r2SCANh predicts that orthorhombic indium monobromide (InBr) (Cmcm, No. 63) has a high-frequency dielectric constant of 6.41. As measured, it has an electronic permittivity of 6.5.
PBE+D3 predicts that cubic BaZrO3 (Pm-3m) has a high-frequency dielectric constant of 4.86. In experiments on it, the electronic permittivity is 4.
revPBE gives B1 rubidium fluoride a high-frequency dielectric constant of 1.98. In the lab, it shows an electronic permittivity of 1.86 (rocksalt, long-wavelength electronic).
revPBE predicts that wulfenite (lead molybdenum oxide) (I4<sub>1</sub>/a, No. 88) has a high-frequency dielectric constant of 4.85.
r²SCAN gives hexagonal lithium iodate (r2SCAN-D4 optimized structure) a high-frequency dielectric constant of 3.52. In the lab, LiIO3 (P63) shows an electronic permittivity of 3.61 (in the basal plane, measured optical dielectric tensor).
revPBE gives phenacite-type lithium orthomolybdate a high-frequency dielectric constant of 2.72.
RPBE predicts that rhombohedral perovskite praseodymium orthoaluminate has a high-frequency dielectric constant of 4.60.
PBE+U predicts that CdCl2-type nickelous chloride has a high-frequency dielectric constant of 3.15.